First-principles data

Compound	Space group	System	Functional	Remark	Result	lab value
HgPbF6	R-3	-	r2SCAN+rVV10	-	volume 15 Å³ per atom	-
FeCo2PtN	#123	biaxially strained by -2% in the (001) plane	r2SCAN-L	-	magnetic moment 1.2 μB per atom	-
Al2NiCu2	#139	-	MACE-MPA-0 (machine-learned potential)	-	shear modulus (Hill average) 52.79 GPa; Young's modulus (Hill average) 141.3 GPa; elastic constant C11 166.4 GPa; elastic constant C12 139.6 GPa; elastic constant C13 130.6 GPa; elastic constant C33 178.2 GPa	-
cytosine monohydrate (C4H7N3O2)	P21/c	-	r2SCAN+D3(BJ)	-	volume 9 Å³ per atom	volume 8.76 Å³/atom (90 K, diffraction)
C5FeO5	C2/c	at 1 GPa	HSE06+D3	-	computed band gap 4.8 eV	-
SiO2	P21	-	r2SCAN+D3(BJ)	-	volume 14 Å³ per atom	SiO2 (P3221): volume 12.57 Å³/atom (diffraction)
InScPt2Ga2	#164	-	SCAN	-	computed band gap 0.0 eV	-
chalcopyrite magnesium silicon arsenide	#122	-	r2SCAN0	-	onset of strong absorption (10 per μm) 3.695 eV; reflectance at 589 nm 24.12 %; refractive index at 589 nm 2.930; extinction coefficient at 589 nm 0.000; refractive index at 193 nm 2.497; extinction coefficient at 193 nm 2.603	-
Rh8Cu	#139	-	DFT (LDA)	doubtful: it includes the strain energy of another functional's geometry	formation energy 0.1 eV per atom	-
Mg3S2Se	#115	-	DFT (r2SCAN)	-	electron effective mass 0.25 electron masses	-
Ba2CaS3	P-3m1	on the lattice of Ba2SrS3	DFT-PBEsol	-	bulk modulus 40 GPa	-
Ru2Co4PtGeSi4	I4mm	-	PBEsol+DMFT	-	largest lasting moment of a d shell in the paramagnet 0.357 μB; largest instantaneous moment of a d shell 1.431 μB; mass enhancement of the quasiparticles 1.446	-
PdInF6	P-1	-	PBEsol+DMFT	-	largest lasting moment of a d shell in the paramagnet 0.892 μB; largest instantaneous moment of a d shell 1.152 μB	-
LiNbIrIn	#216	-	DFT-PBEsol	-	hole mass (harmonic mean over directions) 0.253 m_e; shear modulus (Hill average) 76.47 GPa; Young's modulus (Hill average) 199.6 GPa; elastic constant C11 234.9 GPa; elastic constant C12 138.2 GPa	-
barium cuprate	#65	uniaxial strain ∥ [010]: -0.8%	DFT-PBEsol	-	volume 15 Å³ per atom	-
HfZrO4	Cmmm	-	BEEF-vdW	-	formation energy -3.5 eV per atom	-
Al2SSe2	#71	-	DFT (r2SCAN)	-	density 4.078 g/cm³; mean distance to the nearest neighbour 2.470 Å; lattice constant a 3.515 Å; lattice constant b 5.190 Å; lattice constant c 10.89 Å; mean distance from the Al site to its 6 nearest neighbours 2.517 Å	-
RaMnTeO6	#149	at 4 GPa	DD-r2SCANH	-	magnetic moment 0.3 μB per atom	-
ScIn3AlN5	#160	-	r2SCAN+D3(BJ)-ATM	-	hole mass (harmonic mean over directions) 0.535 m_e	-
Pb2CuInO3S	P4/nmm	-	MACE-MPA-0 (machine-learned potential)	doubtful: it relaxed to a cell whose proportions differ from the given one's by over 8%	lowest optical phonon at the zone centre (negative if imaginary) -152.7 cm⁻¹	-
bcc metallic silver	-	-	EAM (force field)	-	volume 18 Å³ per atom	Ag (Fm-3m): volume 16.87 Å³/atom (diffraction)
TaNbNi2Si2	Pmn21	at 4 GPa	DFT-PBEsol	-	volume 13 Å³ per atom	-
Ca3AsClBr2	#123	-	SevenNet-0+D3(BJ) (machine-learned potential)	-	volume 28 Å³ per atom	-
UNi2Si2	#129	-	DFT (r2SCAN)	doubtful	volume 15 Å³ per atom	UNi2Si2 (I4/mmm): volume 15.01 Å³/atom (diffraction)
Pt6CoSi7	#123	-	AM05	-	computed band gap 0.0 eV	-
A15 triniobium aluminide	-	at 3 GPa	HISS	-	density of states within about 0.2 eV of the Fermi level 1.212 states/eV per atom	-
Sn5S2Se2Te	#160	-	WC	-	computed smallest direct gap 0.262 eV	-
carbon bisulfide	#64	-	HSE06+D3	-	volume 30 Å³ per atom	-
TaCoNi2	I4/mmm	-	MS-B86bl	doubtful: it includes the strain energy of another functional's geometry	energy relative to the Amm2 structure 56.82 meV/atom	-
Rh7Al	#225	biaxially strained by -0.75% in the (001) plane	TPSS	-	density of states within about 0.2 eV of the Fermi level 0.970 states/eV per atom	-
NbRh2Al	Fm-3m	-	DFT (r2SCAN)	-	density of states within about 0.2 eV of the Fermi level 1.216 states/eV per atom; mean Fermi velocity 2.190 10⁵ m/s	-
ordered Sn0.75Si0.25O2	#121	-	DFT (r2SCAN)	-	static dielectric constant 22	-